Computed values

1. 6H-barium titanate: DFT (PBEsol) mean atomic volume 13.0 Å3/atom; vs measured: volume 13.21 Å³/atom (296 K, diffraction)
2. B4NPSb2 in R3m: PET-OMat-S (machine-learned potential) lowest optical phonon frequency at Γ (imaginary shown as negative) -239.1 1/cm
3. ZnMgSi2O6 in Cm: r2SCAN meta-GGA (remark: doubtful: it includes the strain energy of another functional's geometry) E_f -2.75 eV per atom
4. SnZn8SiGe2 in I4/mmm: PET-OMat-S (machine-learned potential) G_VRH 8.57 GPa, aggregate Young's modulus Y (VRH) 24.42 GPa, C11 63.60 GPa, C12 49.90 GPa, C13 50.24 GPa, C33 61.21 GPa